Calculated properties

[GLLB-SC] α-Sn2P2O7 (space group P21/c): computed band gap = 5.18 eV
[DFT-PBE] CuZn₄MgO₆ (space group P3m1), lattice fixed to that of MgZn₄CdO₆: computed band gap = 0.00 eV
[GW (G0W0@PBEsol)] GeSiN₂O (space group Cm): computed band gap = 5.79 eV
[DFT-r2SCAN] Ru₂VTa (space group P4/mmm), (001) in-plane biaxial strain of -0.75%: computed band gap = 0.00 eV
[PW91] potassium dichloroargentate(I) (space group P3̄m1), lattice fixed to that of RbAgCl₂: computed band gap = 2.64 eV
[mBJ] lithium gallium oxide (space group Pna2₁), (010) in-plane biaxial strain of -0.5%: computed band gap = 5.34 eV [lab value: unstrained LiGaO2 (Pna21): band gap = 5.2 eV]
[HSE06@PBE] ordered Si₀.₅Ge₀.₅ (space group Cm), -0.8% [010] uniaxial strain: computed band gap = 0.97 eV [lab value: Si0.5Ge0.5 (alloy, amorphous): optical gap = 1.43 eV (film, hydrogenated a-Si,Ge:H, about 50 at.% Ge, magnetron sputtered, Tauc plot)]
[PBE0] tausonite (strontium titanium oxide): computed band gap = 4.08 eV [lab value: band gap = 3.2 eV (powder, photoelectrochemical photocurrent spectrum)]
[HSE06@PBE] ordered W₀.₂₅Mo₀.₇₅O₃ (space group Pm), -1.2% [100] uniaxial strain: computed band gap = 2.63 eV
[mBJ] Al₂GaSb₂As (space group Imm2), (001) in-plane biaxial strain of +0.5%: computed band gap = 1.15 eV
[r2SCAN+rVV10] FeGaO3 (space group R32), at 4 GPa: computed band gap = 1.76 eV [lab value: FeGaO3 (Pna21) at ambient pressure: band gap = 2.7 eV (approximate value, photocatalyst powder)]
[DFT-r2SCAN] omega-phase titanium, +1% [112̄0] uniaxial strain: computed band gap = 0.00 eV [lab value: unstrained Ti (hexagonal): band gap = 0 eV (a metal, no gap)]
[DFT-PBEsol] SnSi₂O₆ (space group C222): computed band gap = 3.28 eV
[HSE03] Ti₃Si₃N₈ (space group P6̄), lattice fixed to that of Ge₃Si₃N₈: computed band gap = 2.97 eV
[HSE06@PBE] cristobalite-type boron orthophosphate, (001) in-plane biaxial strain of -3%: computed band gap = 9.37 eV
[GW (G0W0@PBE)] wurtzite zinc telluride (space group P6₃mc): computed band gap = 1.95 eV [lab value: ZnTe (P63mc): band gap = 2.3 eV (nanostructure, micro-photoluminescence of single nanowires at room temperature)]
[HSEsol] ScPb2SbO6 (space group Fm-3m): computed band gap = 3.79 eV
[DFT-PBEsol] LuLaMgO₄ (space group I4mm), 9 GPa: computed band gap = 2.74 eV
[HSE06@PBE] ordered Ga₀.₅Al₀.₅N (space group P3m1), (0001) in-plane biaxial strain of +1%: computed band gap = 3.48 eV
[HSE06@PBE] Sn₂Ge₂Se₃Te (space group Pm), -0.8% [010] uniaxial strain: computed band gap = 0.58 eV
[DFT-HSE06] ordered W₀.₅Mo₀.₅O₃, sheet, biaxially strained in plane by +1.5%: computed band gap = 1.00 eV
[DFT-PBEsol] ordered TiTe₀.₂₅Se₀.₇₅ (space group P6̄m2): computed band gap = 0.00 eV
[HSE06@PBE] Ba2LaRuO6 (space group P-1): computed band gap = 2.15 eV
[DFT-HSE06] ordered PtS₀.₅Se₁.₅ (space group Cm): computed band gap = 0.00 eV